First-principles data

SnGe6C [Pm] / DFT-HSE06 / volume 21 Å³/atom
HfBaN2 [P4/nmm] / TPSS / volume 18 Å³/atom
ZnCuTiMg [F-43m], under biaxial strain of +3% in the (110) plane, other dimensions fixed / AM05 / density of states within about 0.2 eV of the Fermi level 0.564 states/eV per atom / mean Fermi velocity 3.964 10⁵ m/s / energy relative to the unstrained cell 18.70 meV/atom / mean in-plane stress, positive in tension 6.369 GPa
TaN [Pm-3m] / DFT-r2SCAN / volume 13 Å³/atom [experiment: TaN (P6/mmm): volume 11.28 Å³/atom (diffraction)]
Ti4Ga3Hg [I4/mmm], on the lattice of Ti4Cu3Hg / DFT-PBEsol / lowest optical phonon at the zone centre (negative if imaginary) 103.1 cm⁻¹
ZnCdSe2 [Pmc21] / SG4 / volume 25 Å³/atom
FeLaSr2O6 [Fm-3m] / BLYP (remark: not the ground state) / volume 15 Å³/atom
CdHgSTe [R3m], -1.2% biaxial strain in the (10-10) plane / DFT-HSE06 / energy relative to the unstrained cell 1.966 meV/atom / mean in-plane stress, positive in tension -0.871 GPa
Zn4AuTi [P6/mmm] / SevenNet-0 (machine-learned potential) / elastic constant C44 20.35 GPa / Poisson's ratio (Hill average) 0.389 / longitudinal speed of sound in a polycrystal 4.289 km/s / transverse speed of sound in a polycrystal 1.831 km/s / elastic Debye temperature 247.9 K
Ca6Te2Se3 [C2/m] / MS0 (remark: doubtful) / electron effective mass 0.68 m_e
Er2Ba2O5 [C2/m], +2.25% biaxial strain parallel to (010) / DFT-HSE06 / computed band gap 4.7 eV
AuMgRbSe2 [P2/c] / r2SCAN+D3(BJ)+SOC (remark: doubtful) / hole mass (harmonic mean over directions) 0.600 m_e
VInO4 [Pnc2] / DFT-r2SCAN / lowest optical phonon at the zone centre (negative if imaginary) 122.1 cm⁻¹ / mean lattice thermal conductivity at 300 K 5.434 W/(m K) / mean lattice thermal conductivity at 300 K with a single isotope of each element 5.437 W/(m K)
Ga4PAs2Sb [Amm2] / DFT-HSE06 (remark: doubtful: it includes the strain energy of another functional's geometry) / formation energy -0.4 eV/atom
CoNbGe [P63mc] / SevenNet-l3i5 (machine-learned potential) / bulk modulus 180 GPa
V2HfS4Se2 [P-3m1] / rVV10 / magnetic moment 0.2 μB/atom
TiGa [P4/mmm], on the lattice of TiAl / DFT (LDA) (remark: doubtful) / density of states within about 0.2 eV of the Fermi level 0.866 states/eV per atom
ZnMg3O4 [P3m1], +0.75% biaxial strain parallel to (0001) / DFT-r2SCAN / energy relative to the unstrained cell 0.904 meV/atom / mean in-plane stress, positive in tension 1.837 GPa
Lu2TiO5 [C2/c] / DFT-HSE06 / formation energy -3.5 eV/atom
1T-SiTe2 [P-3m1], uniaxial [11-20] strain of -2% / BEEF-vdW / density of states within about 0.2 eV of the Fermi level 0.456 states/eV per atom / mean Fermi velocity 5.220 10⁵ m/s / energy relative to the unstrained cell 1.612 meV/atom / uniaxial stress, positive in tension -0.982 GPa
Ba2SrBr5Cl [Cm] / DFT-r2SCAN / lowest optical phonon at the zone centre (negative if imaginary) 50.56 cm⁻¹ / mean electronic relative permittivity 3.035 / long-wavelength refractive index (mean over directions) 1.742
Ru2N [R-3m], at 8 GPa / r2SCAN+SOC / density of states within about 0.2 eV of the Fermi level 1.015 states/eV per atom / mean Fermi velocity 4.411 10⁵ m/s
PNO2F6 [Cmmm] / PBEsol+D3 (remark: doubtful: it relaxed to a cell whose proportions differ from the given one's by over 8%) / volume 11 Å³/atom
V2Nb4C3 [P31m] / SevenNet-l3i5 (machine-learned potential) / bulk modulus 187 GPa
TlLaO3 [P63/mmc] / r2SCAN+D3(BJ) (remark: without LO-TO splitting) / highest zone-center phonon 594 cm-1
V2Cu3Zn [P4/mmm] / PET-OMAD-S (machine-learned potential) (remark: without LO-TO splitting) / highest zone-center phonon 276 cm-1
Pt4Zn [I4/m] / DFT-HSE06 / density of states within about 0.2 eV of the Fermi level 0.544 states/eV per atom / shear modulus (Hill average) 63.96 GPa / Young's modulus (Hill average) 175.7 GPa / elastic constant C11 292.6 GPa / elastic constant C12 196.7 GPa / elastic constant C13 202.5 GPa
Sn2Ir [P42/mnm] / PET-OMat-S (machine-learned potential) / formation energy -0.2 eV/atom
ZrHfO4 [Pc], -0.5% biaxial strain parallel to (001) / PET-OMat-S+D3(BJ) (machine-learned potential) / energy relative to the unstrained cell 0.699 meV/atom / mean in-plane stress, positive in tension -2.026 GPa
Nb3Ru [Pm-3n] / MS2 / computed band gap 0.0 eV
MgFePt2 [P4/mmm] / rVV10 / volume 15 Å³/atom
GaClBr2 [P1], cell parameters taken from InClBr2 / rVV10 / lowest optical phonon at the zone centre (negative if imaginary) 50.35 cm⁻¹